DFT results

WMoS4 [P-6m2], -3% biaxial strain in the (0001) plane
functional: PBE+D3(BJ)
electron effective mass: 0.45 m_e

MnSe [P63mc, no. 186]
functional: RPBE
remark: not the ground state
cell volume per atom: 27.2 Å3/atom
observed: volume = 24.70 Å³/atom (diffraction)

ZrTi4Nb3N8 [R3m], +3% uniaxial strain along [0001]
functional: LDA
electronic density of states near the Fermi level (within about 0.4 eV): 0.403 states/eV per atom
E_strained − E_unstrained: 9.853 meV/atom
σ (uniaxial, tension positive): 10.52 GPa

Ru3NiCuAl3 [Amm2, no. 38], +0.5% biaxial strain in the (001) plane
functional: r²SCAN
electronic density of states near the Fermi level (within about 0.2 eV): 0.893 states/eV per atom

W2S3Se, sheet, +1% biaxial strain in its plane
functional: GGA-PBE
average nearest-neighbor distance: 2.445 Å
distance between the outermost atomic planes: 3.279 Å
minimum first-shell coordination distance d_min of W: 2.418 Å
maximum distance from W to its first-shell neighbors: 2.554 Å

Ce3HfO8 [C2/m, no. 12]
functional: LDA
remark: doubtful: it includes the strain energy of another functional's geometry
ΔEf: -3.83 eV per atom

WO3 [P-421m, no. 113]
functional: GGA-PBEsol
remark: doubtful: it includes the strain energy of another functional's geometry
ΔEf: -2.20 eV per atom
observed: WO3 (monoclinic, P21/c): formation enthalpy = -842.7 kJ/mol (298 K)

TaSbO5 [Pm, no. 6]
functional: GGA-PBE
reciprocal of the direction-averaged inverse hole effective mass: 2.056 m_e
Voigt–Reuss–Hill shear modulus: 64.65 GPa
E_Hill: 172.9 GPa
Poisson's ratio (Hill): 0.338
longitudinal acoustic velocity (polycrystalline average): 6.403 km s⁻¹

InI, freestanding sheet
functional: SCAN
ionisation energy: 5.15 eV

BaSrHf2O6 [Imm2, no. 44], at 5 GPa
functional: vdW-DF-C09
cell volume per atom: 13.6 Å3/atom

ordered FeS0.25Te0.75 [Pmm2, no. 25], +1% biaxial strain in the (100) plane
functional: BLYP
remark: doubtful: it relaxed to a cell whose proportions differ from the given one's by over 8%
cell volume per atom: 25.4 Å3/atom

Co6Pd14Bi7 [R-3, no. 148]
functional: GGA-PBE
length of lattice vector a: 12.14 Å
lattice parameter c: 11.20 Å